Simulation summary

PBEsol predicts that the (100) SrCu<sub>2</sub>Ge<sub>2</sub> surface in I4/mmm, #139 (6.3 Å slab) has an average nearest-neighbour interatomic distance of 2.562 Å, a film thickness t from the outermost nuclear positions of 4.530 Å and a minimum distance between any two atoms of 2.381 Å. revPBE gives Pb<sub>2</sub>LaPO<sub>6</sub> in Fm-3m, #225 a volume of 14.0 Å3/atom. PBE predicts that a neutral Se vacancy (V<sub>Se</sub>) in Cd<sub>2</sub>SSe in R3m, #160 (calculated in a cell of 28 atoms) has a theoretical largest gap near E<sub>F</sub> of 1.315 eV and a theoretical energy gap between occupied and unoccupied states of 1.315 eV. revPBE predicts that the (11-20) Si<sub>2</sub>GeSn surface in R3m, #160 (6.1 Å thick hydrogen-passivated film) has an EA of 3.22 eV. PBE+D3(BJ) predicts that a (110) slab of Na<sub>2</sub>HgO<sub>2</sub> (~7 Å thick, outermost Hg replaced by Pb) has a VBM depth below vacuum of 4.30 eV. PBE predicts that TiW<sub>4</sub> in C2/m, #12 (remark: doubtful: it includes the strain energy of another functional's geometry) has a ΔH<sub>f</sub> of -0.05 eV/atom. revTPSS predicts that In at the Sn position (In<sub>Sn</sub>) (site 2 of 2) in Ge<sub>2</sub>Sn in P3m1, #156 (1 of 8 replaced) has a density of electronic states g(E) within roughly 0.4 eV on either side of the Fermi level of 0.138 states/eV per atom. PBEsol gives NaY<sub>2</sub>CuS<sub>4</sub> in Cmcm, #63 a theoretical largest gap near E<sub>F</sub> of 0.847 eV and a theoretical energy gap between occupied and unoccupied states of 0.847 eV. rev-vdW-DF2 predicts that TaSn3Se8 in C2/m has a theoretical electronic band gap of 0.00 eV. PBE gives the (100) Sr<sub>2</sub>Pt<sub>2</sub>Cd surface in Immm, #71 (4.5 Å slab) a WF of 2.88 eV. LDA predicts that a two-dimensional crystal of CuFeCl<sub>4</sub> in C2/m, #12 (layer count 1) has a WF of 6.20 eV. r2SCAN predicts that the (100) TaW surface in Cmmm, #65 (8.0 Å slab) has a WF of 3.95 eV. LDA predicts that Sr<sub>2</sub>TiNbO<sub>6</sub> in Fm-3m, #225 (remark: doubtful: it includes the strain energy of another functional's geometry) has an energy of mixing ΔE<sub>mix</sub> (reference states: SrNbO<sub>3</sub> and SrTiO<sub>3</sub>, both in space group Pm-3m) of -23.35 meV/atom. PBEsol predicts that Ti<sub>2</sub>MoN<sub>3</sub> in Immm, #71 has a volume of 9.5 Å3/atom. PBE+D3(BJ) gives a two-dimensional crystal of HfZrS<sub>4</sub> in C2/m, #12 (number of layers: 2) an EA of 5.31 eV. PBE gives Cd at the Al position (Cd<sub>Al</sub>) (site 3 of 4) in InAl<sub>2</sub>N<sub>3</sub> in P3m1, #156 (1 of 12 replaced) a lattice constant a of 3.294 Å, a cell length c of 16.04 Å, a mean distance between the dopant and its 4 nearest neighbours of 2.264 Å and a ΔV<sub>atom</sub>/V<sub>atom</sub> of 1.759 %. PBEsol gives Ga3Al2P4As in Cm a lattice constant a of 12.89 Å, a lattice constant b of 3.888 Å and a cell length c of 9.515 Å. PBEsol predicts that neutral antisite Se on the S sublattice (Se<sub>S</sub>) (site 3 of 3) in MgZnSSe in P3m1, #156 (calculated in a cell of 48 atoms) has a theoretical largest gap near E<sub>F</sub> of 1.793 eV and a theoretical energy gap between occupied and unoccupied states of 1.793 eV. rev-vdW-DF2 predicts that a two-dimensional crystal of Cr<sub>2</sub>Cl<sub>3</sub>Br<sub>3</sub> in R3, #146 (layer count 1) has a ΔH<sub>f</sub> of -1.09 eV/atom. LDA (VWN) predicts that Bi at the Ca position (Bi<sub>Ca</sub>) in rock-salt CaSe in Fm-3m, #225 (1 of 16 replaced) (remark: doubtful: the moment doesn't fit the electron count, so bands are partly filled on this k-mesh) has a total spin moment m<sub>s</sub> of the cell of 0.659 μB and a largest local magnetic moment (spin contribution) of 0.167 μB. LDA predicts that Cd<sub>3</sub>F<sub>2</sub>Br<sub>4</sub> in I4/mmm, #139 has a volume of 28.9 Å3/atom. PBE gives a neutral N vacancy (next to 3 Hf and 3 Ti) in HfZrTiN3 in P3m1 (24-atom cell) a density of electronic states g(E) within roughly 0.4 eV on either side of the Fermi level of 0.398 states/eV per atom. PBE+D3(BJ) gives Pb at the Sb position (Pb<sub>Sb</sub>) (site 3 of 3) in BiSb<sub>3</sub>S<sub>3</sub>Te<sub>3</sub> in Cm, #8 (1 of 9 replaced) a lattice constant a of 7.098 Å, a lattice constant b of 4.118 Å, a cell length c of 19.31 Å, a mean distance between the dopant and its 3 nearest neighbours of 2.945 Å and a ΔV<sub>atom</sub>/V<sub>atom</sub> of 0.404 %. PW91+U gives the (11-20) CdZnSe<sub>2</sub> surface in P3m1, #156 (8.1 Å slab) (remark: doubtful: it includes the strain energy of another functional's geometry) a surface energy of 0.20 J m⁻². r2SCAN gives the (100) surface of CuBiOTe in P4/nmm (6.1 Å film) (remark: doubtful: it includes the strain energy of another functional's geometry) a surface energy of 0.45 J m⁻². GFN1-xTB (tight binding) predicts that O substituting for N (site 1 of 2) in B3N2P in P3m1 (5.56% O) has a density of electronic states g(E) within roughly 0.4 eV on either side of the Fermi level of 0.065 states/eV per atom. PBEsol predicts that the (11-20) In<sub>2</sub>GaAlSb<sub>4</sub> surface in P3m1, #156 (4.5 Å slab) has a VBM depth below vacuum of 5.14 eV. In the lab, MnPtSn (F-43m) shows an ordered moment of 3.52 μB (cubic half-Heusler, for Mn, 2 K, powder neutron diffraction). LDA predicts that half-Heusler MnPtSn in F-43m has a density of electronic states g(E) within roughly 0.4 eV on either side of the Fermi level of 0.570 states/eV per atom, a spin polarization ratio near the Fermi energy of -9.15 % and a largest local magnetic moment (spin contribution) of 3.517 μB. WC predicts that Al<sub>7</sub>P<sub>6</sub>As in Cm, #8 has a theoretical largest gap near E<sub>F</sub> of 1.353 eV and a theoretical energy gap between occupied and unoccupied states of 1.353 eV. r2SCAN gives W<sub>2</sub>MoGeSi<sub>5</sub> in Cm, #8 (remark: doubtful: it includes the strain energy of another functional's geometry) a ΔH<sub>f</sub> of -0.28 eV/atom. PBE gives the (001) Ag surface in Fm-3m, #225 (12.4 Å slab) a density of electronic states g(E) within roughly 0.2 eV on either side of the Fermi level of 0.274 states/eV per atom. LDA gives Se at the S position (Se<sub>S</sub>) in Ga<sub>2</sub>CS in R3m, #160 (1 of 7 replaced) (remark: doubtful: it includes the strain energy of another functional's geometry) a substitution energy E<sub>sub</sub> of 0.65 eV.